Within PBE+D3(BJ), InGe2TaTe8 in Cm is found to have a ΔHf of -0.13 eV atom⁻¹.

Within HSE06, hexagonal WMoS4 in P-6m2 ((0001) in-plane biaxial strain of +1.5%) is found to have a calculated Eg of 1.11 eV. Measurements on unstrained WMoS4 (alloy, P63/mmc) find a band gap of 1.4 eV (photoluminescence at ambient conditions).